Task: estimate the LDA result for tetragonal Ti₂ScSi₂ (P4/mbm).
Answer: volume 15.5 Å³/atom

Task: estimate the GGA-PBEsol result for BaSrZrPdO6 (F-43m).
Answer: volume 13.1 Å³/atom

Task: estimate the r2SCAN+D3(BJ) result for trigonal GaIn₂Sc₃N₆ (P3m1).
Answer: volume 14.1 Å³/atom

Task: estimate the r2SCAN+rVV10 result for cubic CuRh₂Ge (Fm3̄m).
Answer: volume 12.9 Å³/atom

Task: estimate the HISS result for cubic W₃Nb (Pm3̄n).
Answer: volume 16.5 Å³/atom

Q: What does SevenNet-l3i5 (machine-learned potential) give for cubic GaLaF₆ (Fm3̄m)?
A: The volume is 19.2 Å³/atom.

Q: What does GGA-PBEsol give for trigonal Cu₂Ni₃Co (P3m1)?
A: The volume is 10.7 Å³/atom.

Task: estimate the PET-MAD-S 1.6 (machine-learned potential) result for trigonal LaCaNaBr₆ (P3).
Answer: volume 28.2 Å³/atom

Experiment gives unstrained TaB2 (P6/mmm) a volume of 8.93 Å³/atom (diffraction).
Q: What does GGA-PBEsol give for AlB2-type TaB2 (P6/mmm) (-3% uniaxial strain along [11-20])?
A: The volume is 8.9 Å³/atom.

Task: estimate the vdW-DF-cx result for cubic SnCu₄Au (F4̄3m).
Answer: volume 14.1 Å³/atom

Task: estimate the PET-OMAD-S (machine-learned potential) result for monoclinic ordered Ga₁.₅Al₀.₅NAs (Cm).
Answer: volume 16.2 Å³/atom

Task: estimate the WC result for V2Ni2PtPd (Pmm2) (-1.5% biaxial strain in the (100) plane).
Answer: volume 12.4 Å³/atom

Task: estimate the HSEsol result for Sc4Au6LiCu (I4mm).
Answer: volume 17.3 Å³/atom

Q: What does rigid-ion Morse (force field) give for monoclinic ordered Mg₀.₆Zn₀.₄O (C2/m) ((010)-plane biaxial strain: -1.5%)?
A: The volume is 9.2 Å³/atom.

Task: estimate the HSE result for cubic W₂VHf (F4̄3m).
Answer: volume 16.3 Å³/atom

Q: What does GGA-PBEsol give for Sc3AgIn2 (P4/mmm)?
A: The volume is 20.9 Å³/atom.

Task: estimate the HISS result for orthorhombic ordered PbGe₀.₅Sn₀.₅ (Pmm2).
Answer: volume 34.2 Å³/atom

Task: estimate the r2SCAN+D3(BJ) result for orthorhombic Ga₃BP₃Sb (Amm2).
Answer: volume 19.5 Å³/atom

Task: estimate the LAK result for triclinic AlGaMgS₃Te (P1).
Answer: volume 25.4 Å³/atom

Task: estimate the LDA result for Rb2ZrClI4Br (I4mm).
Answer: volume 35.3 Å³/atom

As measured, Bi2Te3 (R-3m) has a volume of 33.87 Å³/atom (diffraction).
Q: What does rVV10 give for Bi2Te3 (Pnma)?
A: The volume is 36.3 Å³/atom.

Task: estimate the MACE-MPA-0 (machine-learned potential) result for Ta2TiW3 (Cmmm).
Answer: volume 16.7 Å³/atom

Q: What does PET-OMAD-S+D3(BJ) (machine-learned potential) give for rhombohedral ordered BiSbS₁.₅Se₁.₅ (R3m)?
A: The volume is 24.4 Å³/atom.

Task: estimate the r²SCAN result for monoclinic KAsF₄ (C2).
Answer: volume 17.0 Å³/atom

Q: What does HISS give for monoclinic Hg₄ZnMgSe₄Te₂ (Cm)?
A: The volume is 29.1 Å³/atom.

Task: estimate the LDA result for cubic Ga₄Mn (Im3̄m) (at 2 GPa).
Answer: volume 16.0 Å³/atom

Task: estimate the r²SCAN result for CdGaAsTe (R3m).
Answer: volume 28.4 Å³/atom

Task: estimate the r2SCAN+D3(BJ)-ATM result for MAX-phase GaNb₂C.
Answer: volume 14.3 Å³/atom

Q: What does LDA give for rhombohedral La₂AsTe (R3̄m)?
A: The volume is 30.2 Å³/atom.

Experiment gives unstrained GaAgO2 (Pna21) a volume of 13.59 Å³/atom (293 K, diffraction).
Task: estimate the r²SCAN result for alpha-GaAgO₂ (-3% uniaxial deformation along [0001]).
Answer: volume 11.9 Å³/atom

Experiment gives BiAgSr (P63/mmc) a volume of 29.10 Å³/atom (diffraction).
Task: estimate the LDA result for hexagonal BiAgSr (P6₃mc).
Answer: volume 27.1 Å³/atom

Q: What does Stillinger-Weber (force field) give for monoclinic ZnCd₂SeTeS (Cc)?
A: The volume is 26.8 Å³/atom.